Computed values

Crystal, Symmetry, Case, Theory, Remark, Result, experiment
Cs2CuCl4, Pnma, -, r2SCAN+rVV10, -, formation energy -1.72 eV per atom, -
RbCaF3, Pm-3m, -, revPBE, -, formation energy -3.35 eV per atom, -
perovskite NdScO3, -, at the r2SCAN geometry, B3LYP, 4f levels left out, computed band gap 6.42 eV, "NdScO3 (Pnma): band gap = 5.52 eV (film, ellipsometry)"
LuCd4O(BO3)3, Cm, -, BEEF-vdW, -, formation energy -2.04 eV per atom, -
Mg3Al2Si3O12, Ia-3d, on the r2SCAN structure, DD-r2SCANH, -, computed least direct gap 9.25 eV, "band gap = 8.7 eV (pyrope, 300 K, normal-incidence specular reflectance)"
MnPSe3, R-3, -, RPBE, it relaxed far from the starting structure, formation energy -0.29 eV per atom, -
Ru2VGe (ruthenium vanadium germanide), Fm-3m, -, revPBE+D3, -, volume 13.0 Å³ per atom, -
PbF2, Fm-3m, -, revPBE+D3, -, lattice constant a 6.000 Å, "a = 5.93 Å (β, fluorite, 298 K)"
R-phase BiFeO3, -, -, "BEEF-vdW, Reuss's bound, as under hydrostatic pressure", -, bulk modulus 82 GPa, "bulk modulus = 100 GPa (powder, synchrotron XRD in a diamond anvil cell at room temperature)"
SnGeS3, P2_1/c, structure from r2SCAN with the rVV10 vdW correction, mTASK, -, computed least direct gap 2.54 eV, band gap = 2.23 eV
EuCd2P2 (europium cadmium phosphide), P-3m1, -, optB88-vdW, -, formation energy -0.66 eV per atom, -
FeCr2O4 (iron chromium oxide), Fd-3m, -, r2SCANh, -, lattice constant a 8.353 Å, a = 8.377 Å (spinel)
RbAg2SbS4, P3221, -, r²SCAN, -, volume 26.9 Å³ per atom, volume = 26.49 Å³/atom (diffraction)
rhombohedral Zn2GeO4, -, -, optB88-vdW, -, lattice constant a 14.370 Å; lattice constant c 9.611 Å, "a = 14.233, c = 9.526 Å (undoped, XRD Rietveld refinement)"
CaCu5-type LaNi5, P6/mmm, -, revPBE+D3, -, elastic constant C33 294 GPa; elastic constant C44 73.5 GPa; elastic constant C66 57.9 GPa, "C33 = 230 GPa (hexagonal), C44 = 59.9 GPa (hexagonal)"
zinc-blende InAs, F-43m, -, r2SCAN0, -, elastic constant C33 93.2 GPa; elastic constant C44 43.0 GPa; elastic constant C66 43.0 GPa, "C44 = 39.6 GPa (single crystal, 300 K)"
CoSb3, Im-3, -, r2SCAN+D4, -, formation energy -0.15 eV per atom, "formation enthalpy = -16 kcal/mol, or -0.173 eV/atom (single crystal, 298 K)"
defect chalcopyrite HgGa2S4, I-4, -, vdW-DF-cx, -, formation energy -0.57 eV per atom, -
orthorhombic BeSiN2, Pna21, -, r2SCAN0, -, computed least direct gap 7.86 eV, -
Mn3Sn, P63/mmc, -, r2SCAN+D4, -, volume 16.4 Å³ per atom, volume = 15.77 Å³/atom (diffraction)
Ba6SbB3S12, P2_1/c, -, r2SCAN+D4, -, computed band gap 2.85 eV, -
Mn7SiO12, I4_1/acd, -, BLYP, -, isotropic shear modulus 64.6 GPa; isotropic Young's modulus 170 GPa; isotropic Poisson's ratio 0.320; elastic constant C11 232 GPa; elastic constant C12 114 GPa; elastic constant C13 116 GPa, -
ottemannite Sn2S3, Pnma, -, revPBE+D3, -, computed least direct gap 0.43 eV, -
perovskite YTiO3, -, -, r2SCAN+D4, -, bulk modulus 197 GPa, "bulk modulus = 163 GPa (GdFeO3-type perovskite, isothermal, from high-pressure compression)"